{"formula": "TlAgSe", "sg": "Pnma", "xc": "r2SCAN", "heat of formation [eV atom⁻¹]": -0.3, "expt.": "formation enthalpy = -74.3 kJ/mol (298 K, EMF)"}
{"formula": "KLaW2O8", "sg": "I-4", "xc": "HSE06", "heat of formation [eV atom⁻¹]": -2.6}
{"formula": "CsLiWO4", "sg": "F-43m", "xc": "r²SCAN+rVV10", "heat of formation [eV atom⁻¹]": -2.4}
{"formula": "Rb₂Mn₂O₃(SeO₃)₂", "sg": "R3m", "xc": "r²SCAN+U", "heat of formation [eV atom⁻¹]": -1.5}
{"formula": "La₂Bi₂Ti₃O₁₂", "sg": "Imm2", "xc": "r2SCAN", "heat of formation [eV atom⁻¹]": -3.0}
{"formula": "ScCo", "sg": "Pm3̄m", "xc": "r2SCAN", "heat of formation [eV atom⁻¹]": -0.3}
{"formula": "Ti4FeB7", "sg": "Pmm2", "xc": "r2SCAN", "heat of formation [eV atom⁻¹]": -0.9}
{"formula": "Sr₂CrRuO₆", "sg": "Cmc2₁", "xc": "r2SCAN", "heat of formation [eV atom⁻¹]": -2.4}
{"formula": "Ba₃As₆P₈", "sg": "C2/m", "xc": "r2SCAN", "heat of formation [eV atom⁻¹]": -0.6}
{"formula": "MgZrNiZn", "sg": "F4̄3m", "xc": "r²SCAN+rVV10", "heat of formation [eV atom⁻¹]": -0.3}
{"formula": "Ag₂CrF₆", "sg": "C2/m", "xc": "r²SCAN+U", "heat of formation [eV atom⁻¹]": -2.1}
{"formula": "Cs₂O", "sg": "P2₁/c", "xc": "r²SCAN+rVV10", "heat of formation [eV atom⁻¹]": -1.2, "expt.": "Cs2O (R-3m): formation enthalpy = -82.7 kcal/mol (298 K)"}
{"formula": "GdAuAs2", "sg": "Cmce", "xc": "r2SCAN", "heat of formation [eV atom⁻¹]": -0.8}
{"formula": "RbCoF4", "sg": "Cmcm", "xc": "r²SCAN+U", "heat of formation [eV atom⁻¹]": -2.5}
{"formula": "delafossite CuFeO₂", "xc": "r²SCAN+U", "heat of formation [eV atom⁻¹]": -1.3, "expt.": "formation enthalpy = -127.3 kcal/mol, or -1.38 eV/atom (single crystal, 298 K)"}
{"formula": "ZnGa2GeAs4", "sg": "I-4", "xc": "r2SCAN", "heat of formation [eV atom⁻¹]": -0.3}